Simulation summary

MACE-MPA-0 (machine-learned potential) run on monoclinic CeK3Sb2S8 (P21/c) finished: energy of formation = -0.9 eV/atom
DFT-PBEsol run on trigonal BiLa3Se2 (P-3m1) finished: energy of formation = -1.7 eV/atom
BLYP run on monoclinic TiZrHf2Si4 (Pm) (remark: doubtful: it includes the strain energy of another functional's geometry) finished: energy of formation = -0.6 eV/atom
MS0 run on CdMg4O5 (I4/mmm) (remark: doubtful: it includes the strain energy of another functional's geometry) finished: energy of formation = -2.5 eV/atom
DFT (r2SCAN) run on monoclinic Pb5Zn3Se4Te4 (Cm) finished: energy of formation = -0.5 eV/atom
MACE-MPA-0 (machine-learned potential) run on orthorhombic Al8AsPS4 (Amm2) finished: energy of formation = -0.4 eV/atom
r2SCAN+D4 run on monoclinic C2N4O4Se3 (C2/c) finished: energy of formation = 0.3 eV/atom
DFT-PBEsol run on monoclinic GaYZnSe2Te2 (C2) finished: energy of formation = -0.8 eV/atom
PET-MAD-S 1.6 (machine-learned potential) run on monoclinic ZrHfMg2Sb4 (P2/m) finished: energy of formation = -0.5 eV/atom
rSCAN run on zinc-blende tungsten carbide finished: energy of formation = 0.4 eV/atom; vs lab value: WC (P-6m2): formation enthalpy -40.2 kJ/mol, or -0.208 eV/atom (298 K)
PET-OMat-S (machine-learned potential) run on monoclinic Al3GaN2Sb2 (Pm) (remark: doubtful: it includes the strain energy of another functional's geometry) finished: energy of formation = -0.3 eV/atom
DFT-PBEsol run on VCo2Sn (Fm-3m) (remark: doubtful) finished: energy of formation = -0.1 eV/atom
hybrid DFT (HSE06) run on tetragonal AgNi6Ir (P4/mmm) finished: energy of formation = 0.1 eV/atom
PET-OMat-S (machine-learned potential) run on tetragonal Co4Cu (I4/m) finished: energy of formation = 0.1 eV/atom
DFT-PBEsol run on tetragonal Sn3SeTe2 (I4/mmm) finished: energy of formation = -0.3 eV/atom
MS2 run on MgZn3STe3 (Amm2) (remark: doubtful: it includes the strain energy of another functional's geometry) finished: energy of formation = -0.5 eV/atom
DFT (r2SCAN) run on LaSb (P63/mmc) finished: energy of formation = -1.3 eV/atom; vs lab value: LaSb (Fm-3m): formation enthalpy -261.1 kJ/mol (300 K, direct-reaction isoperibol calorimetry)
DFT (LDA) run on AlTi4N3 MAX phase (remark: doubtful: it includes the strain energy of another functional's geometry) finished: energy of formation = -1.9 eV/atom
GAM run on ScCsMo2O8 (P-3m1) finished: energy of formation = -2.2 eV/atom
MACE-MPA-0 (machine-learned potential) run on orthorhombic IrNbSi (Imma) finished: energy of formation = -0.6 eV/atom
hybrid DFT (HSE06) run on orthorhombic Sn2IrCd (Cmcm) (remark: doubtful: it includes the strain energy of another functional's geometry) finished: energy of formation = -0.2 eV/atom
DFT (r2SCAN) run on trigonal PtHf3Se8 (P-3m1) (remark: doubtful: it includes the strain energy of another functional's geometry) finished: energy of formation = -1.3 eV/atom
RPA@r2SCAN run on tetragonal AlNi2Cd (P4/mmm) finished: energy of formation = -0.3 eV/atom
DFT (r2SCAN) run on monoclinic Al2B4NAs5 (Cm) finished: energy of formation = -0.1 eV/atom